## D022 VPt3 (I4/mmm), (100) biaxial strain, ε = +1%
HSE06 results
mean atomic volume: 15.0 Å³/atom
lab value: unstrained VPt3 (I4/mmm): volume = 14.36 Å³/atom (diffraction)

## LaAg2Al2 (I4/mmm), (110) biaxial strain, ε = -1.5%
HSE06 results
mean atomic volume: 21.3 Å³/atom

## Pb3Ga2O6 (I4/mmm)
SevenNet-0 (machine-learned potential) results
mean atomic volume: 14.6 Å³/atom

## InGaPAs (Pmm2), uniaxial [001] strain of -3.6%
LDA results
mean atomic volume: 23.2 Å³/atom

## SrCr2C2 (I4/mmm)
MACE-MPA-0 (machine-learned potential) results
mean atomic volume: 14.5 Å³/atom

## SrLu2S2H4 (I4/mmm)
SOGGA results
mean atomic volume: 14.0 Å³/atom

## KHg2InSe4 (I222)
LDA results
remark: doubtful: it relaxed to a cell whose proportions differ from the given one's by over 8%
mean atomic volume: 28.2 Å³/atom

## ZnHfSb (P4/nmm)
PBEsol results
mean atomic volume: 20.5 Å³/atom

## HfZrTi2Si4 (Pm)
PBEsol results
mean atomic volume: 15.8 Å³/atom

## BaSr2NiO4 (C2/c)
rigid-ion Morse (force field) results
mean atomic volume: 17.0 Å³/atom

## ZrGeO4 (I41/amd), +1% biaxial strain in the (001) plane
r2SCAN results
mean atomic volume: 11.9 Å³/atom
lab value: unstrained ZrGeO4 (I41/a): volume = 10.41 Å³/atom (diffraction)

## Sb4S5Te (C2/m)
HSE03 results
mean atomic volume: 34.6 Å³/atom

## Ta4CuAg2 (Cmmm)
EAM (force field) results
mean atomic volume: 17.5 Å³/atom

## Mg2CdBN3 (P6_3/mmc)
optB86b-vdW results
mean atomic volume: 13.8 Å³/atom

## Cd6STe5 (P-3m1)
r2SCAN results
mean atomic volume: 26.8 Å³/atom

## TiRhZn (P-3m1)
MACE-MPA-0 (machine-learned potential) results
mean atomic volume: 14.7 Å³/atom

## CuAg3Ge2S4Te2 (P1)
MACE-MPA-0 (machine-learned potential) results
mean atomic volume: 24.8 Å³/atom

## Cd3BiI3 (Pm)
r2SCAN results
mean atomic volume: 43.2 Å³/atom

## HfMoPtS6 (P3m1)
r2SCAN+rVV10+SOC results
mean atomic volume: 19.7 Å³/atom

## Hf2TiSiC4 (P3m1), at 8 GPa
LDA results
mean atomic volume: 12.8 Å³/atom

## LaAlTe2 (Pm), uniaxial [001] strain of -2.4%
HSE06 results
mean atomic volume: 28.9 Å³/atom

## Ba2NbS2Se2 (I4/mmm)
PET-OMat-S (machine-learned potential) results
mean atomic volume: 28.0 Å³/atom

## In3GaAlP5 (Cm), at 6 GPa
GFN1-xTB (tight binding) results
mean atomic volume: 22.6 Å³/atom

## Ga3Al2BAs6 (P3m1), (0001) biaxial strain, ε = -0.8%
PET-OMAD-S (machine-learned potential) results
mean atomic volume: 21.0 Å³/atom